Computed values

DFT-PBEsol gives Y2Sc4InN7 (space group I4mm) (+1.5% shear strain between [100] and [001]) (remark: doubtful: the gap is so narrow that the bands may be crossed or inverted) a theoretical minimum direct band gap of 0.071 eV.
DFT-PBE predicts that MnFe2CoNi8 (space group C2/m) has a lattice constant a of 8.720 Å, a b of 5.002 Å, a lattice constant c of 6.151 Å, a ρ of 8.605 g/cm³, a ⟨dNN⟩ of 2.489 Å and a conventional-cell β of 90.63 degrees.
PET-OMat-S (machine-learned potential) gives PtNiSi (space group F4̄3m) (at a pressure of 15 GPa) a volume of 13.7 Å^3/atom.
DFT-PBE predicts that orthorhombic tridymite (SiO₂) (space group C222₁) has a theoretical energy band gap of 5.52 eV. In experiments on SiO2 (quartz, P3121), the band gap is 9.0 eV (approximate).
DFT (LDA) predicts that a two-dimensional crystal of MoS₂ (uniaxial strain of -2% parallel to the shortest primitive vector) has an electron affinity χ of 4.45 eV.
DFT-PBEsol gives MnPtCo₆ (space group P4/mmm) ([001]–[100] shear strain: +2.25%) (remark: not the ground state; doubtful) a DOS within ~0.2 eV of EF of 1.534 states/eV per atom, a spin polarisation near the Fermi level of -22.09 % and a strain energy Es of 2.539 meV per atom.
rev-vdW-DF2 predicts that In₃GaSe₂S₂ (space group R3m) (+1.6% isotropic strain within the (0001) plane) has a theoretical energy band gap of 0.18 eV.
DFT-PBEsol predicts that LiCa₃MgB₃N₆ (space group R3̄m) (+1.2% isotropic strain within the (0001) plane) has a minimum optical phonon frequency ω_min at the Γ point (imaginary modes negative) of 116.4 1/cm, a direction-averaged optical dielectric constant of 4.580, a directionally averaged long-wavelength refractive index of 2.140 and a refractive index difference ne − no of -0.036.
DFT-PBEsol gives Cd₂GeSiO₆ (space group R3) (+1.6% [0001] uniaxial strain) a minimum optical phonon frequency ω_min at the Γ point (imaginary modes negative) of 108.0 1/cm, a direction-averaged optical dielectric constant of 4.493, a directionally averaged long-wavelength refractive index of 2.120 and a refractive index difference ne − no of 0.080.
PW91 predicts that CoPd (space group R-3m) has a DOS within ~0.2 eV of EF of 1.147 states/eV per atom, an average Fermi velocity of 3.422 10⁵ m/s, a spin polarisation near the Fermi level of -76.11 % and a largest local magnetic moment (spin contribution) of 1.923 μ_B. In the lab, CoPd (alloy, Fm-3m) shows an ordered moment of 2 μB (for Co, neutron diffuse scattering).
PET-OMat-S (machine-learned potential) predicts that Cd₃SSeTe (space group P1) (Cm atomic arrangement with 71% mixed pairs) has a volume of 30.6 Å^3/atom.
DFT-PBE predicts that Ga2B3N3As2 (space group Cm) (at 6 GPa) has a volume of 10.9 Å^3/atom.